Calculated properties

At the SevenNet-0 (machine-learned potential) level, lithium niobate-type magnesium titanate (remark: without LO-TO splitting) shows a maximum zone-center phonon frequency (no LO-TO splitting) of 750 1/cm. In the lab, MgTiO3 (R-3) shows a highest zone-centre phonon of 714 cm⁻¹ (powder, 293 K, Raman spectroscopy).
At the PBEsol+D3(BJ) level, zinc-blende aluminum phosphide (F-43m, #216) (under biaxial strain of +1.6% in the (001) plane) (remark: without LO-TO splitting) shows a maximum zone-center phonon frequency (no LO-TO splitting) of 441 1/cm. In experiments on unstrained AlP (zincblende, F-43m), the zone-centre TO phonon is 439.4 cm⁻¹ (single crystal).
At the PET-MAD-S 1.6 (machine-learned potential) level, rhombohedral TeO3 (tellurium trioxide) (R-3c, #167) (pressurized to 15 GPa) (remark: without LO-TO splitting) shows a maximum zone-center phonon frequency (no LO-TO splitting) of 893 1/cm.
According to SevenNet-0 (machine-learned potential), tetragonal NaLaSn2O6 (P4/mmm, #123) (remark: without LO-TO splitting) has a maximum zone-center phonon frequency (no LO-TO splitting) of 749 1/cm.
According to PBEsol, Mg3ZnS4 (Cmmm) (remark: without LO-TO splitting) has a maximum zone-center phonon frequency (no LO-TO splitting) of 350 1/cm.
At the SevenNet-l3i5 (machine-learned potential) level, MnTa2Fe (P4/mmm) (remark: without LO-TO splitting) shows a maximum zone-center phonon frequency (no LO-TO splitting) of 249 1/cm.
At the PBEsol level, willemite-II silicon nitride (remark: without LO-TO splitting) shows a maximum zone-center phonon frequency (no LO-TO splitting) of 923 1/cm. Experiment gives Si3N4 (P63/m) a highest zone-centre phonon of 1047 cm⁻¹ (Raman).
At the PBE level, trigonal InGaAlSb3 (P3m1, #156) (remark: without LO-TO splitting) shows a maximum zone-center phonon frequency (no LO-TO splitting) of 302 1/cm.
At the MACE-MPA-0 (machine-learned potential) level, cubic Sr2ZrPbO6 (Fm-3m, #225) (remark: without LO-TO splitting) shows a maximum zone-center phonon frequency (no LO-TO splitting) of 764 1/cm.
According to PBEsol, rhombohedral InBNAs (R3m, #160) (remark: without LO-TO splitting) has a maximum zone-center phonon frequency (no LO-TO splitting) of 942 1/cm.
At the PBE level, cubic Laves phase CaRh2 (pressurized to 10 GPa) (remark: without LO-TO splitting) shows a maximum zone-center phonon frequency (no LO-TO splitting) of 297 1/cm.
According to MACE-MPA-0 (machine-learned potential), tetragonal Sr2TiSnO6 (I4/m, #87) (uniaxially strained by +1.6% along [100], zero transverse strain) (remark: without LO-TO splitting) has a maximum zone-center phonon frequency (no LO-TO splitting) of 727 1/cm.
According to PBE, hexagonal InScO3 (P63/mmc, #194) (constrained to the InAlO3 lattice) (remark: without LO-TO splitting) has a maximum zone-center phonon frequency (no LO-TO splitting) of 775 1/cm.
According to CHGNet 0.3.0+D3(BJ) (machine-learned potential), monoclinic ordered Hf0.5Ti0.5S2 (P2/m, #10) (remark: without LO-TO splitting) has a maximum zone-center phonon frequency (no LO-TO splitting) of 328 1/cm.
At the PBEsol level, cubic LiBr (lithium bromide) (Fm-3m, #225) (constrained to the LiCl lattice) (remark: without LO-TO splitting) shows a maximum zone-center phonon frequency (no LO-TO splitting) of 302 1/cm. As measured, LiBr (NaCl structure, Fm-3m) has a zone-centre TO phonon of 179 cm⁻¹ (film, 200 K, infrared transmission).
At the PBEsol level, orthorhombic CsPbBr2I (Amm2, #38) (remark: without LO-TO splitting) shows a maximum zone-center phonon frequency (no LO-TO splitting) of 99 1/cm.
At the PET-OMat-S (machine-learned potential) level, orthorhombic Ti2TaVSi4 (Pmm2, #25) (remark: without LO-TO splitting) shows a maximum zone-center phonon frequency (no LO-TO splitting) of 393 1/cm.
According to r2SCAN, Tl2PdCl4 (P4/mmm) (remark: without LO-TO splitting) has a maximum zone-center phonon frequency (no LO-TO splitting) of 314 1/cm. When it is measured, the highest zone-centre phonon is 325.5 cm⁻¹ (powder, far-infrared absorption).
According to PBE+D3(BJ), L1₀-ordered AuAg (+3% axial strain in the [100] direction) (remark: without LO-TO splitting) has a maximum zone-center phonon frequency (no LO-TO splitting) of 171 1/cm.
At the PBE+D4 level, GaIn2NAs2 (I-4m2) (remark: without LO-TO splitting) shows a maximum zone-center phonon frequency (no LO-TO splitting) of 408 1/cm.
According to LDA, wurtzite BP (P63mc) (at 5 GPa) (remark: without LO-TO splitting) has a maximum zone-center phonon frequency (no LO-TO splitting) of 840 1/cm. As measured, BP (zinc blende, F-43m) at ambient pressure has a highest zone-centre phonon of 794 cm⁻¹ (300 K, Raman scattering).
According to PBEsol, monoclinic YScN2 (C2/m, #12) (remark: without LO-TO splitting) has a maximum zone-center phonon frequency (no LO-TO splitting) of 608 1/cm.
According to PET-OMAD-S (machine-learned potential), silicon-XII (pressurized to 2.5 GPa) (remark: without LO-TO splitting) has a maximum zone-center phonon frequency (no LO-TO splitting) of 509 1/cm. Experiment gives Si (diamond, Fd-3m) at ambient pressure a highest zone-centre phonon of 521 cm⁻¹ (Raman scattering).
According to PBE, MoSiC2 (P63mc) (+2% biaxial strain in the (0001) plane, other dimensions held) (remark: without LO-TO splitting) has a maximum zone-center phonon frequency (no LO-TO splitting) of 704 1/cm.
According to PET-OMAD-S+D3(BJ) (machine-learned potential), Hf3SSe5 (P3m1) (at 4 GPa) (remark: without LO-TO splitting) has a maximum zone-center phonon frequency (no LO-TO splitting) of 327 1/cm.
According to PET-OMat-S (machine-learned potential), tetragonal CoO (cobalt(II) oxide) (P42/mmc, #131) (remark: doubtful: it relaxed to a cell whose proportions differ from the given one's by over 8%; without LO-TO splitting) has a maximum zone-center phonon frequency (no LO-TO splitting) of 545 1/cm. Experimentally, CoO (Fm-3m) has a highest zone-centre phonon of 335.2 cm⁻¹ (295 K, infrared reflectivity).
According to PET-OMAD-S (machine-learned potential), a two-dimensional crystal of GeSe (germanium selenide) (remark: without LO-TO splitting) has a maximum zone-center phonon frequency (no LO-TO splitting) of 272 1/cm.
According to SevenNet-l3i5 (machine-learned potential), tetragonal ordered In0.5Ga0.5N (P-4m2, #115) (remark: without LO-TO splitting) has a maximum zone-center phonon frequency (no LO-TO splitting) of 595 1/cm.
At the PET-OMAD-S (machine-learned potential) level, hexagonal ordered Zr0.5Ti0.5N (P-6m2, #187) (under biaxial strain of +0.75% in the (0001) plane) (remark: without LO-TO splitting) shows a maximum zone-center phonon frequency (no LO-TO splitting) of 669 1/cm.
At the SevenNet-l3i5 (machine-learned potential) level, orthorhombic ScPb2NbO6 (Amm2, #38) (remark: without LO-TO splitting) shows a maximum zone-center phonon frequency (no LO-TO splitting) of 690 1/cm.
According to PBE, a two-dimensional crystal of ordered MoS0.5Se1.5 (uniaxial strain of +4% parallel to the shortest primitive vector, no Poisson relaxation) (remark: without LO-TO splitting) has a maximum zone-center phonon frequency (no LO-TO splitting) of 393 1/cm.
At the r2SCAN level, InAl2GaO6 (R3) (remark: without LO-TO splitting) shows a maximum zone-center phonon frequency (no LO-TO splitting) of 713 1/cm.